| formula | symmetry | system | method | remark | result | experiment |
|---|---|---|---|---|---|---|
| rhombohedral bismuth telluride | R-3m, #166 | 2D slab, layer count 2 | PBE+D3 | - | calculated smallest valence-to-conduction band gap at the same k-point 0.595 eV | bulk Bi2Te3 (R-3m): smallest direct gap 0.18 eV |
| fcc titanium | - | (111) surface plane, film thickness 4.7 Å | PET-OMat-S (machine-learned potential) | - | surface energy per unit area 1.55 J m⁻² | Ti (P63/mmc): mean surface energy 1.7 J/m² |
| NiAuSn8 | C222 | - | DFT-PBE | without LO-TO splitting | highest-frequency Γ mode without LO–TO splitting 161 cm^-1 | - |
| hexagonal zirconium nitride | P6$_3$/mmc, #194 | (10-10) surface plane, film thickness 10.9 Å | DFT-PBEsol | - | D(E) averaged from about 0.2 eV below to about 0.2 eV above E$_F$ 0.393 states/eV per atom | - |
| rock-salt strontium telluride | - | (110) surface plane, film thickness 11.9 Å | WC | - | calculated smallest valence-to-conduction band gap at the same k-point 1.403 eV | bulk SrTe (Fm-3m): smallest direct gap 3.6 eV (optical spectroscopy) |
| orthorhombic TiGeSi | F222, #22 | (110) surface plane, film thickness 6.4 Å | RPBE | - | D(E) averaged from about 0.2 eV below to about 0.2 eV above E$_F$ 0.523 states/eV per atom | - |
| orthorhombic tin | Cmcm, #63 | - | PET-MAD-S 1.6 (machine-learned potential) | - | highest Gamma-point phonon wavenumber of the calculated cell 184.2 cm^-1 | - |
| YScTaNbO8 | P2 | - | DFT-PBE | - | heat of formation -3.15 eV per atom | - |
| orthorhombic chromium tetraboride | Immm, #71 | (110) surface plane, film thickness 9.6 Å | DFT (LDA) | doubtful | surface energy per unit area 2.81 J m⁻² | - |
| rhombohedral ordered Cd$_{0.5}$Hg$_{0.5}$S$_{0.5}$Te$_{0.5}$ | R3m, #160 | (11-20) surface plane, film thickness 6.7 Å | HSE06+D3(BJ)-ATM | - | E$_{vac}$ − E$_{VBM}$ 5.93 eV | - |
| monoclinic NbMo$_3$S$_4$Se$_4$ | Pm, #6 | - | DFT-r2SCAN | doubtful: it includes the strain energy of another functional's geometry | heat of formation -0.91 eV per atom | - |
| LiPd | - | (11-20) surface slab, ~10 Å thick, outermost Li replaced by Zn | DFT-PBEsol | - | average nearest-neighbor distance ⟨d$_{NN}$⟩ 2.581 Å; thickness between the outermost atoms 8.236 Å; nearest-neighbor distance between a substituted site and the rest of the film 2.579 Å | - |
| orthorhombic ordered Ge$_{0.5}$Si$_{0.5}$O$_2$ | Cmmm, #65 | (100) surface plane, film thickness 6.1 Å | DFT-r2SCAN | - | average nearest-neighbor distance ⟨d$_{NN}$⟩ 1.735 Å; z$_{max}$ − z$_{min}$ of the slab's atomic positions 5.772 Å; smallest interatomic separation 1.654 Å | - |
| monoclinic ordered Cd$_{0.5}$Mg$_{0.5}$WO$_4$ | P2, #3 | - | DFT-PBE | - | lattice constant a 4.906 Å; unit-cell parameter b 5.893 Å; cell length c 5.073 Å | - |
| monoclinic InGa$_2$N$_3$ | Cm, #8 | - | HSE06@PBE | - | calculated largest energy gap near the Fermi level 1.786 eV; calculated gap between the highest occupied and lowest unoccupied levels 1.786 eV | - |
| LiRuGa$_2$ | - | (110) surface slab, ≈11-Å-thick layer | DFT-PBEsol | - | WF 4.30 eV | - |
| 4H-tin disulfide | P6$_3$mc, #186 | 2D slab, 1L | HSEsol | - | calculated smallest valence-to-conduction band gap at the same k-point 2.624 eV | bulk SnS2 (P-3m1): smallest direct gap 2.88 eV (optical measurement) |
| tetragonal TiTaCo$_6$ | P4/mmm, #123 | Zr incorporated on the Ta sublattice, 1/4 substitution | DFT-r2SCAN | doubtful: it includes the strain energy of another functional's geometry | substitution energy E$_{sub}$ 0.54 eV | - |
| monoclinic TiHf$_3$NbC$_5$ | Cm, #8 | neutral Ti-on-Hf antisite (site 1 of 3), 30-atom cell, chemical potentials of the pure elements | PET-OMat-S (machine-learned potential) | - | formation energy 0.45 eV | - |
| tetragonal YNi$_2$Si$_2$ | I4/mmm, #139 | (100) surface plane, film thickness 4.0 Å | DFT-PBE | - | surface energy per unit area 1.73 J m⁻² | - |
| L12 AuCu$_3$ | Pm-3m, #221 | neutral Cu vacancy defect, Au-rich case, periodic cell with 32 atoms | DFT-PBE | doubtful | formation energy 0.68 eV | - |
| rhombohedral Cd$_2$AsPSe$_6$ | R3, #146 | - | MACE-MPA-0+D3(BJ) (machine-learned potential) | - | atomic volume 25.2 Å3/atom | - |
| rhombohedral Zr$_3$Si$_3$N$_8$ | R3, #146 | - | DFT-r2SCAN | - | calculated largest energy gap near the Fermi level 2.857 eV; calculated gap between the highest occupied and lowest unoccupied levels 2.857 eV | - |
| rhombohedral ordered TiPtGe$_{0.5}$Si$_{0.5}$ | R3m, #160 | - | DFT-PBEsol | - | lattice constant a 4.158 Å; cell length c 20.39 Å; crystallographic density D$_x$ 9.571 g/cm3; average nearest-neighbor distance ⟨d$_{NN}$⟩ 2.527 Å; smallest interatomic separation 2.508 Å | - |